Simulation summary

Mg1 Ru1 Si1 (space group P-62m); r²SCAN; modulus of elasticity in shear: 73 GPa; tensile modulus: 188 GPa
La5 Sb3 Sc1 (space group I4/mmm); r²SCAN; maximum local magnetic moment: 0.64 μ_B; Js: 0.09 T; magnitude of the spin polarisation of the Fermi-level density of states: 1 %; energy by which FM order is favored over the best competing order: 1 meV per magnetic atom
Co1 N2 Sc1 (space group R-3m); HSE; theoretical minimum direct band gap: 1.70 eV
Al1 Mo2 Ti1 (space group Fm-3m); r²SCAN; maximum local magnetic moment: 0.26 μ_B; Js: 0.18 T; magnitude of the spin polarisation of the Fermi-level density of states: 12 %; energy by which FM order is favored over the best competing order: 1 meV per magnetic atom
hexagonal La2O3; HSE; theoretical minimum direct band gap: 5.42 eV; vs experimental value: La2O3 (C-form, Ia-3): optical gap = 5.6 eV (film, onset of strong absorption, UV absorption edge)
F6 Na1 Nb1 (space group Fm-3m); GGA-PBE; crystallographic density Dx: 2.48 g/cm³; decomposition energy ΔEd (compound minus competing phases): -95 meV/atom; cohesive energy (E_coh): 5.03 eV per atom
Ag1 Cs1 Pt1 (space group P4/mmm); r²SCAN; crystallographic density Dx: 6.32 g/cm³; cohesive energy (E_coh): 2.52 eV per atom; electronic DOS g(EF): 0.75 per eV per atom
B2 C1 Ce1 Rh2 (space group I4/mmm); GGA-PBE; enthalpy of formation: -0.62 eV per atom
Ga2 Ni6 Si1 (space group P-62m); GGA-PBE; enthalpy of formation: -0.39 eV per atom
O6 Pb1 Pd2 (space group P-31m); HSE; theoretical minimum direct band gap: 2.65 eV
Cl2 H1 Tb1 (space group P63/mmc); rev-vdW-DF2 (remark: 4f levels left out); layer exfoliation energy: 13.3 meV Å⁻²; ionisation energy of a free-standing layer: 7.53 eV; theoretical smallest direct bandgap minus fundamental bandgap of an isolated layer: 0.12 eV; theoretical bandgap difference ΔEg (isolated layer minus bulk crystal): 0.35 eV; work function difference ΔΦ between the two faces of a free-standing layer: 0.00 eV
Cs2 F2 O4 Os1 (space group Imm2); HSE; theoretical energy band gap: 3.65 eV
Co2VO5 (space group C2/c); r2SCAN+U; mean atomic volume: 11.9 Å³/atom
Mn1 O6 Sr1 Te1 (space group P312); r²SCAN; magnetic moment per atom: 0.00 Bohr magnetons per atom
Mg3 N1 Sb1 (space group Pm-3m); r2SCAN+rVV10; modulus of elasticity in shear: 70 GPa; tensile modulus: 166 GPa
B1 Ir1 Y1 (space group P63/mmc); r²SCAN; magnetic moment per atom: 0.00 Bohr magnetons per atom
α-SnSe (space group Pnma); G0W0 from r2SCAN; min. Eg^dir (G0W0, r2SCAN start): 1.76 eV; energy difference between the lowest direct and fundamental quasiparticle gaps (G₀W₀, r²SCAN starting point): 0.33 eV; vs experimental value: smallest direct gap = 1.07 eV (orthorhombic (GeS-type, Pnma), single crystal, 20 K, photoreflectance)
Ge1 La1 Pt1 (space group Amm2); r²SCAN; magnetic moment per atom: 0.00 Bohr magnetons per atom
Co12 Lu2 P7 (space group P-6); r²SCAN; mean atomic volume: 11.6 Å³/atom
O4 Pa1 Y1 (space group I41/amd); r²SCAN; theoretical energy band gap: 3.22 eV
Li1 Ni1 O6 Si2 (space group C2/c); r2SCAN+U; mean atomic volume: 9.9 Å³/atom
ZnMnSe2 (space group R3m); HSE; theoretical minimum direct band gap: 2.42 eV
Rb2 Se3 (space group Cmc21); DD-RSH-CAM with spin-orbit coupling; theoretical energy band gap: 2.20 eV
Cl5 Cr1 Tl3 (space group I4/mcm); r2SCAN+U+rVV10; enthalpy of formation: -1.14 eV per atom